HSE06@PBE predicts that CaSnO3 (space group R-3) (+0.5% uniaxial strain along [0001]) has a calculated minimum direct band gap of 4.988 eV.
PBEsol predicts that monoclinic LiGeTaO5 (space group No. 15) has a calculated minimum direct band gap of 3.805 eV.
PBEsol predicts that orthorhombic Cs2Ni3P2I2 (space group No. 42) (+0.5% biaxial strain in the (100) plane) has a calculated minimum direct band gap of 1.359 eV.
When unstrained GeO2 (rutile, P42/mnm) is measured, the band gap is 4.68 eV (10 K, optical absorption). GW (G₀W₀@LDA) gives rutile GeO2 (+2% uniaxial strain along [100]) a calculated minimum direct band gap of 3.641 eV.
Measurements on unstrained CuGaSSe (I-42d) find an optical gap of 1.92 eV (temperature not clearly stated, probably 77 K, absorption). r2SCAN+rVV10 gives monoclinic CuGaSSe (space group No. 9) (-0.75% biaxial strain in the (001) plane) a calculated minimum direct band gap of 0.707 eV.
Experiment gives MgSiN2 (Pna21) a smallest direct gap of 6.35 eV (film, optical transmittance). rSCAN predicts that rhombohedral MgSiN2 (space group No. 160) (+3% biaxial strain in the (0001) plane) has a calculated minimum direct band gap of 1.782 eV.
GW (G₀W₀@PBEsol) gives In2SeS (space group P-6m2) a calculated minimum direct band gap of 0.975 eV.
HSE06@PBE predicts that orthorhombic TaNbO5 (space group No. 25) (+1.12% shear strain between [100] and [001]) has a calculated minimum direct band gap of 4.617 eV.
In the lab, MgO (Fm-3m) shows a band gap of 7.5 eV (cubic). GW (G₀W₀@PBE) gives MgO a calculated minimum direct band gap of 7.178 eV.
B3LYP predicts that trigonal GaSc2N3 (space group No. 164) has a calculated minimum direct band gap of 3.635 eV.
PBEsol0 gives tetragonal Ga5P2As2Sb (space group No. 119) a calculated minimum direct band gap of 1.934 eV.
As measured, BN (hexagonal layered, P63/mmc) has a smallest direct gap of 6.36 eV (film, 300 K, photocurrent excitation spectroscopy). r2SCAN+rVV10 predicts that h-BN (space group No. 194) (+1.5% biaxial strain in the (0001) plane) has a calculated minimum direct band gap of 4.024 eV.
PBEsol gives trigonal B2AlAsSb2 (space group No. 156) a calculated minimum direct band gap of 1.193 eV.
PBE0@PBE predicts that trigonal CdGe2I6 (space group No. 164) (+3% biaxial strain in the (0001) plane, other dimensions held) has a calculated minimum direct band gap of 3.446 eV.
PBEsol0 gives trigonal Sn2GeSeTe2 (space group No. 156) (remark: doubtful: the step to a band edge, which was taken from another method's bands, may not hold here) a calculated minimum direct band gap of 0.781 eV.
PBE predicts that orthorhombic GeSi2O6 (space group No. 21) (+1.5% uniaxial strain along [010], other dimensions held) has a calculated minimum direct band gap of 4.250 eV.
PBE+D3(BJ) gives monoclinic WMo2S4Se2 (space group No. 8) (+1.5% uniaxial strain along [010], other dimensions held) a calculated minimum direct band gap of 1.251 eV.
PBE0@PBE predicts that tetragonal Rb4HCl3 (space group No. 123) (-1.5% biaxial strain in the (100) plane) has a calculated minimum direct band gap of 5.327 eV.
In the lab, Sr2MgWO6 (I4/m) shows an optical gap of 3.6 eV (onset of absorption, approximate). PBEsol0 gives double perovskite Sr2MgWO6 (space group No. 87) a calculated minimum direct band gap of 5.064 eV.
In the lab, BaTiO3 (Pm-3m) shows a band gap of 3.41 eV (thermal gap from high-temperature equilibrium conductivity (above 600 C), conductivity minimum vs PO2). GW (G₀W₀@PBE) predicts that cubic BaTiO3 has a calculated minimum direct band gap of 3.190 eV.
HSE06 predicts that monoclinic OsRuAs4 (space group No. 10) (-0.75% uniaxial strain along [001]) (remark: doubtful: the step to a band edge, which was taken from another method's bands, may not hold here) has a calculated minimum direct band gap of 1.565 eV.
r2SCAN+D4 gives trigonal InGa3Se2S2 (space group No. 156) (+3% biaxial strain in the (0001) plane) a calculated minimum direct band gap of 0.742 eV.
PBE+D3(BJ) gives monoclinic HfZr3S2Se6 (space group No. 6) (+1.5% uniaxial strain along [010]) a calculated minimum direct band gap of 0.322 eV.
PBE predicts that monoclinic GeSi2N4 (space group No. 9) (+1.6% uniaxial strain along [100]) has a calculated minimum direct band gap of 3.303 eV.
GW (G₀W₀@LDA) gives monoclinic GaAl2AsSb2 (space group No. 8) a calculated minimum direct band gap of 1.379 eV.
HSE06@PBE gives cubic PbZr3O4F6 (space group No. 225) (at 12 GPa) a calculated minimum direct band gap of 4.780 eV.
GW (G₀W₀@LDA) predicts that tetragonal PbTiO3 (+1% biaxial strain in the (001) plane) has a calculated minimum direct band gap of 3.494 eV.
HSE06@PBE gives tetragonal In2AlSb3 (space group No. 119) (-0.5% biaxial strain in the (001) plane) a calculated minimum direct band gap of 0.783 eV.
HSE06 predicts that hexagonal ordered Si0.5Sn0.5 (space group No. 186) (+1% biaxial strain in the (0001) plane) has a calculated minimum direct band gap of 0.523 eV.
PBE predicts that trigonal ordered ZnS0.5Se0.5 (space group No. 156) (+1.5% uniaxial strain along [11-20]) has a calculated minimum direct band gap of 1.332 eV.
Measurements on Cu2GaAlTe4 (alloy, I-42d) find a band gap of 1.45 eV (nanostructure). PBE0 gives tetragonal Cu2GaAlTe4 (space group No. 82) a calculated minimum direct band gap of 2.260 eV.
HSE06 predicts that Sr3ZnO4 (space group Pm-3m) has a calculated minimum direct band gap of 1.383 eV.